DFT results

| formula | symmetry | theory | G_VRH [GPa] | E_VRH [GPa] | elastic stiffness coefficient c11 [GPa] | elastic stiffness coefficient c12 [GPa] | elastic stiffness coefficient c13 [GPa] | elastic stiffness coefficient c33 [GPa] | experimental value |
|---|---|---|---|---|---|---|---|---|---|
| Y₂SiSe | I4₁/amd | MACE-MPA-0 (machine-learned potential) | 44.16 | 108.5 | 174.4 | 17.99 | 18.08 | 145.2 | - |
| D03 triiron silicide | - | SevenNet-0 (machine-learned potential) | 53.73 | 147.8 | 306.0 | 102.0 | 184.3 | 225.6 | shear modulus 88 GPa (experimental value quoted from Rausch and Kayser), Young's modulus 203.07 GPa, C11 232 GPa (single crystal, 293 K, ultrasonic), C12 156 GPa (single crystal, 293 K, ultrasonic) |